{"formula": "B1 sodium hydride", "case": "+2% biaxial strain in the (001) plane", "xc": "GGA-PBE", "remark": "without LO-TO splitting", "highest zone-center phonon frequency [cm⁻¹]": 541, "experimental value": "unstrained NaH (Fm-3m): highest zone-centre phonon 500.3 cm⁻¹ (powder, zone-centre TO phonon)"}
{"formula": "α-Sn", "sg": "Fd-3m", "case": "-1.6% uniaxial strain along [001]", "xc": "PBE+D3(BJ)", "remark": "without LO-TO splitting", "highest zone-center phonon frequency [cm⁻¹]": 182, "experimental value": "Sn (diamond cubic (alpha-Sn), Fd-3m): highest zone-centre phonon 198 cm⁻¹ (film, 300 K, Raman spectroscopy)"}
{"formula": "InBN2", "sg": "Cm", "xc": "rev-vdW-DF2", "mean distance from the In site to its first shell of neighbours [Å]": 2.193}
{"formula": "CaTlFeF6", "sg": "P-31c", "xc": "PBE+U", "formation energy [eV per atom]": -3.02}
{"formula": "HfMoN", "sg": "Pmn2_1, #31", "xc": "r²SCAN", "remark": "doubtful: it includes the strain energy of another functional's geometry", "formation energy [eV per atom]": -0.93}
{"formula": "Ba2PbNbO6", "sg": "P4/mmm, #123", "xc": "MACE-MPA-0 (machine-learned potential)", "remark": "without LO-TO splitting", "highest zone-center phonon frequency [cm⁻¹]": 668}
{"formula": "MoSSe", "sg": "P6_3mc, #186", "case": "+2.25% biaxial strain in the (0001) plane", "xc": "DFT-LDA", "calculated band gap [eV]": 0.58, "experimental value": "MoSSe (P3m1): band gap 1.96 eV (film, 1 layer, 13 K, scanning tunnelling spectroscopy)"}
{"formula": "Mg2ZnO3", "sg": "P-3m1, #164", "case": "-0.5% biaxial strain in the (11-20) plane", "xc": "rigid-ion Morse (force field)", "volume [Å³ per atom]": 9.3}
{"formula": "CrI2 (chromium diiodide)", "sg": "P2_1, #4", "case": "+3% biaxial strain in the (010) plane", "xc": "PBE+D3(BJ)", "largest spin moment on one atom [μB]": 3.637, "energy relative to the unstrained cell [meV/atom]": 8.685, "mean in-plane stress, positive in tension [GPa]": 1.460, "experimental value": "unstrained CrI2 (Cmc21): ordered moment 2.95 μB (for Cr, 8 K, time-of-flight neutron powder diffraction)"}
{"formula": "W2CoPt", "sg": "Pmm2, #25", "xc": "revTPSS", "calculated band gap [eV]": 0.00}
{"formula": "Si5C2Ge2Sn", "sg": "R3m, #160", "xc": "PET-MAD-S 1.6 (machine-learned potential)", "formation energy [eV per atom]": 0.46}
{"formula": "ZrTi3Ge4Si4", "sg": "C2", "case": "-1% uniaxial strain along [001]", "xc": "r²SCAN", "density of states within about 0.4 eV of the Fermi level [states/eV per atom]": 0.333, "energy relative to the unstrained cell [meV/atom]": 1.552, "uniaxial stress, positive in tension [GPa]": -3.146}
{"formula": "VSi4C5", "sg": "Imm2", "xc": "GGA-PBEsol", "formation energy [eV per atom]": -0.06}
{"formula": "CuGaO2 (copper gallium oxide)", "sg": "P6_3/mmc, #194", "case": "on the lattice of CuAlO2", "xc": "GGA-PBEsol", "calculated band gap [eV]": 1.38, "experimental value": "unstrained CuGaO2 (phase not stated): optical gap 3.6 eV (direct absorption edge, at F and L points)"}
{"formula": "BiSbSe3", "case": "two-dimensional structure", "xc": "revPBE", "calculated smallest direct gap [eV]": 0.928}
{"formula": "Li8WO6", "sg": "R-3, #148", "case": "-3% biaxial strain in the (0001) plane", "xc": "GGA-PBEsol", "volume [Å³ per atom]": 8.2}
{"formula": "Ti2NbVO8", "sg": "Cm, #8", "xc": "PET-OMat-S+D3(BJ) (machine-learned potential)", "lowest optical phonon at the zone centre (negative if imaginary) [cm⁻¹]": 88.67}
{"formula": "MgZnSi2O6", "sg": "Pmc21", "case": "on the lattice of MgZnGe2O6", "xc": "GGA-PBE", "mean distance to the nearest neighbour [Å]": 1.909, "mean distance from the Si site to its 6 nearest neighbours [Å]": 1.895}
{"formula": "W2MoSi6", "sg": "C222", "case": "+2.4% biaxial strain in the (100) plane, other dimensions held", "xc": "r2SCANh", "calculated band gap [eV]": 0.46}
{"formula": "In4P3Sb", "sg": "P3m1, #156", "xc": "PET-OMat-S (machine-learned potential)", "shear modulus (Hill average) [GPa]": 23.60, "Young's modulus (Hill average) [GPa]": 61.07, "elastic constant C11 [GPa]": 79.48, "elastic constant C12 [GPa]": 36.06, "elastic constant C13 [GPa]": 28.57, "elastic constant C33 [GPa]": 99.42}
{"formula": "GeSi2N4", "sg": "Pm, #6", "xc": "PET-OMat-S (machine-learned potential)", "volume [Å³ per atom]": 11.3}
{"formula": "hcp iridium", "sg": "P6_3/mmc, #194", "xc": "GGA-PBE", "volume [Å³ per atom]": 14.6, "experimental value": "Ir (Fm-3m): volume 14.15 Å³/atom (diffraction)"}
{"formula": "ScP2S4I", "sg": "P4/mmm, #123", "case": "at 3 GPa", "xc": "r²SCAN", "density of states within about 0.2 eV of the Fermi level [states/eV per atom]": 0.252}
{"formula": "HfZrSn2Se8", "case": "sheet", "xc": "GGA-PBEsol", "work function [eV]": 5.81}
{"formula": "RbGeI3", "sg": "Pm-3m", "xc": "GGA-PBE", "calculated smallest direct gap [eV]": 0.594}
{"formula": "Ga2Se2Te", "sg": "R-3m, #166", "xc": "PBE+D3(BJ)", "volume [Å³ per atom]": 23.1, "experimental value": "Ga2Se2Te (I41md): volume 28.26 Å³/atom (diffraction)"}
{"formula": "W2NbCrN4", "sg": "P3m1", "xc": "GGA-PBEsol", "volume [Å³ per atom]": 9.7}
{"formula": "Al4AsSb2P", "sg": "Pm, #6", "xc": "GGA-PBE", "bulk modulus [GPa]": 59}
{"formula": "LiAgClBr", "sg": "P4/mmm, #123", "case": "+2.4% biaxial strain in the (100) plane, other dimensions held", "xc": "MACE-MPA-0 (machine-learned potential)", "lowest optical phonon at the zone centre (negative if imaginary) [cm⁻¹]": -185.5}
{"formula": "HfSnS2Se2", "sg": "P2/m, #10", "case": "-1.5% biaxial strain in the (100) plane", "xc": "PBE+D3(BJ)", "volume [Å³ per atom]": 23.4}
{"formula": "Ge7Si3", "sg": "Imm2, #44", "xc": "GGA-PBEsol", "hole mass (harmonic mean over directions) [m_e]": 0.100}
{"formula": "MoCoSi4", "sg": "P4/mmm, #123", "xc": "r²SCAN", "volume [Å³ per atom]": 14.0}